First-principles data

With HSE06 hybrid DFT, we obtain for Mo₄Y₄O₁₁ (Pbam) a calculated Eg (direct) of 0.73 eV.
Calculations on CaMn2F6 (P42/mnm) with HSE06 hybrid DFT yield a calculated Eg (direct) of 5.42 eV.
Calculations on BaTa2O6 (P4/m) with HSE06 hybrid DFT yield a calculated Eg (direct) of 4.39 eV. In experiments on BaTa2O6 (tetragonal, P4/mbm), the band gap is 3.8 eV.
With HSE06 hybrid DFT, we obtain for GdInO3 (P63cm) a calculated Eg (direct) of 3.67 eV.
Calculations on double perovskite WMgCa₂O₆ with HSE06 hybrid DFT yield a calculated Eg (direct) of 4.96 eV.
Calculations on V₂₄GaBi₇O₇₂ (C2) with HSE06 hybrid DFT yield a calculated Eg (direct) of 3.65 eV and a calculated fundamental gap including spin–orbit effects of 3.51 eV.
With HSE06 hybrid DFT, we obtain for tetragonal Ruddlesden-Popper Sr3Hf2O7 (I4/mmm) a calculated Eg (direct) of 5.49 eV, a crystal density of 6.89 g/cm^3 and an energy relative to the most stable decomposition products of 27 meV per atom.
With HSE06 hybrid DFT, we obtain for RbNa(OH)2 (I4/mcm) a calculated Eg (direct) of 5.53 eV and a calculated fundamental gap including spin–orbit effects of 5.44 eV.
Calculations on zinc-blende InSb (F-43m) with HSE06 hybrid DFT yield a calculated Eg (direct) of 0.26 eV. Measurements on InSb (F-43m) find a band gap of 0.18 eV (cubic, 300 K).
With HSE06 hybrid DFT, we obtain for AgInTeS (I212121) a calculated Eg (direct) of 1.20 eV.
With HSE06 hybrid DFT, we obtain for KCuO2 (Cmcm) a calculated Eg (direct) of 3.40 eV, a crystal density of 3.18 g/cm^3 and an energy relative to the most stable decomposition products of -49 meV per atom.
With HSE06 hybrid DFT, we obtain for CsAs₃O₈ (C2/c) a calculated Eg (direct) of 4.69 eV.
Calculations on Mo₄Gd₄O₁₁ (Pbam) with HSE06 hybrid DFT yield a calculated Eg (direct) of 0.75 eV.
With r2SCANh, we obtain for AgAlSnS4 (I-4) a calculated Eg (direct) of 2.90 eV, a calculated fundamental gap including spin–orbit effects of 2.73 eV, a crystal density of 3.75 g/cm^3 and an energy relative to the most stable decomposition products of 25 meV per atom.
Calculations on SrBaSiS₄ (P2₁/m) with HSE06 hybrid DFT yield a calculated Eg (direct) of 4.00 eV, a calculated fundamental gap including spin–orbit effects of 3.88 eV, a crystal density of 3.47 g/cm^3 and an energy relative to the most stable decomposition products of -14 meV per atom.
Calculations on alpha-Li₂O with HSE06 hybrid DFT yield a calculated Eg (direct) of 7.10 eV.
With HSE06 hybrid DFT, we obtain for galena (PbS) a calculated Eg (direct) of 0.80 eV. Experimentally, it has a smallest direct gap of 0.41 eV (rocksalt, 300 K).
With HSE06 hybrid DFT, we obtain for ZnCdGeS₄ (I-4) a calculated Eg (direct) of 3.04 eV and a calculated fundamental gap including spin–orbit effects of 3.01 eV.
Calculations on Ga₂CuAgO₄ (P-6m2) with r2SCAN meta-GGA yield a calculated Eg (direct) of 1.46 eV.
Calculations on forsterite (Mg2SiO4) (Pnma) with HSE06 hybrid DFT yield a calculated Eg (direct) of 6.73 eV. In the lab, it shows a band gap of 8.4 eV (forsterite, single crystal).
With HSE06+D3, we obtain for PbSbO₂I (Cmcm) a calculated Eg (direct) of 2.68 eV, a calculated fundamental gap including spin–orbit effects of 2.23 eV, a crystal density of 7.79 g/cm^3 and an energy relative to the most stable decomposition products of -54 meV per atom. Experimentally, PbSbO2I (alloy, I4/mmm) has a band gap of 2.48 eV (UV/Vis diffuse reflectance).
Calculations on Zr₃SiO₈ (I-42m) with HSE06 hybrid DFT yield a calculated Eg (direct) of 5.86 eV.
Calculations on Nd₆Ge₃S₁₄ (P3) with HSE06 hybrid DFT (remark: 4f levels left out) yield a calculated Eg (direct) of 2.06 eV and a calculated fundamental gap including spin–orbit effects of 1.76 eV.
Calculations on Al₂Li₂SiO₆ (C222) with HSE06 hybrid DFT yield a calculated Eg (direct) of 6.45 eV, a crystal density of 2.32 g/cm^3 and an energy relative to the most stable decomposition products of 25 meV per atom.